Computed values

LuGaB2O6 [R-3], -1.5% biaxial strain in the (0001) plane
functional: DFT (PBEsol)
calculated band gap: 4.85 eV

CuPb4S2Te3 [I4mm]
functional: DFT (PBEsol)
calculated band gap: 0.00 eV

SnReF₆ [R-3], on the lattice of PbReF6
functional: hybrid DFT (HSE06)
calculated band gap: 3.60 eV

Sc₂FeGa₄Sn₂ [I4/mmm]
functional: OFR2
calculated band gap: 0.00 eV

Ta₃Ru₃GeSi₂ [P-62m]
functional: hybrid DFT (HSE06)
calculated band gap: 0.00 eV

GaAl₃P₂Sb₂ [Amm2], -3% uniaxial strain along [001]
functional: hybrid DFT (HSE06)
calculated band gap: 1.13 eV

CaAgS₂ [P4/mmm]
functional: r²SCAN-L
calculated band gap: 0.00 eV

Fe₂ZnGa [I4/mmm]
functional: PBEsol+DMFT
calculated band gap: 0.00 eV

Ca₂TiSnPN₃ [Pm]
functional: DFT (r2SCAN)
calculated band gap: 0.38 eV

cubic Laves phase ScNi₂, +2% uniaxial strain along [001]
functional: DFT (r2SCAN)
calculated band gap: 0.00 eV

ZnMg₅Se₄Te₂ [P3m1]
functional: DFT (PBEsol)
calculated band gap: 0.76 eV

La₃AsS₃ [P2₁/m]
functional: SOGGA
remark: doubtful: the gap is so narrow that the bands may be crossed or inverted
calculated band gap: 0.07 eV

C₆H₆N₂O₂Te [P-1], at 2 GPa
functional: HSE06+D3(BJ)
calculated band gap: 2.86 eV

Zn₃S₂Te [P6₃mc]
functional: hybrid DFT (HSE06)
calculated band gap: 1.31 eV

Tl₂RhF₆ [Fm-3m], -3% uniaxial strain along [110]
functional: hybrid DFT (HSE06)
remark: doubtful: the cells may differ in a second way, such as a distortion that only some of them made, so their differences needn't come from the stated change
calculated band gap: 1.41 eV

HfWAg [P4/nmm], on the lattice of HfTaAg
functional: DFT (r2SCAN)
calculated band gap: 0.00 eV

Hf₆ZnBi₂ [P-62m]
functional: hybrid DFT (HSE06)
calculated band gap: 0.00 eV

TiNb₄ [C2/m], -0.8% uniaxial strain along [100]
functional: hybrid DFT (HSE06)
calculated band gap: 0.00 eV

Cs₄CdSc₂Cl₁₂ [R-3m]
functional: hybrid DFT (HSE06)
calculated band gap: 5.02 eV

Rh₅Mn [P-3m1]
functional: hybrid DFT (HSE06)
calculated band gap: 0.00 eV

palmierite-type Ba3Nb2O8 [R-3m]
functional: hybrid DFT (HSE06)
calculated band gap: 6.16 eV

C₁₄H₈ClNO₂ [P2₁2₁2₁], at 1.5 GPa
functional: DSH
calculated band gap: 3.79 eV

C₆H₄N₂O₄ [P2₁/c]
functional: HSE06+D3
calculated band gap: 3.61 eV

Ti3NbSe3Te5 [P3m1]
functional: rev-vdW-DF2
calculated band gap: 0.00 eV

Na₃InCl₆ [R3], at 1 GPa
functional: MS1
calculated band gap: 4.50 eV

CsCl-type ruthenium monoaluminide, -1.6% biaxial strain in the (110) plane
functional: hybrid DFT (HSE06)
calculated band gap: 0.00 eV
experimental value: unstrained RuAl (Pm-3m): band gap = 0 eV (metallic, no gap)

Ba₅SrLa₂In₈ [I4/mmm], +2% biaxial strain in the (100) plane
functional: HSE03
calculated band gap: 0.00 eV

germanium(IV) oxide (GeO₂) [C2/m]
functional: rVV10
calculated band gap: 3.48 eV
experimental value: GeO2 (amorphous): optical gap = 5.6 eV (absorption edge, fused glass)

Sr₄As₂ClBr [P1]
functional: WC
calculated band gap: 1.47 eV

Hg₄ZnSeTe₄ [R3m], on the lattice of Cd4ZnSeTe4
functional: r²SCANh
calculated band gap: 0.00 eV

IrRh₆In [P4/mmm], +1.5% uniaxial strain along [001]
functional: PBEsol+DMFT
calculated band gap: 0.00 eV

cadmium silicon diphosphide (CdSiP₂) [I-42d], -0.8% uniaxial strain along [110]
functional: evGW0@PBEsol
calculated band gap: 1.93 eV
experimental value: unstrained CdSiP2 (I-42d): band gap = 2.2 eV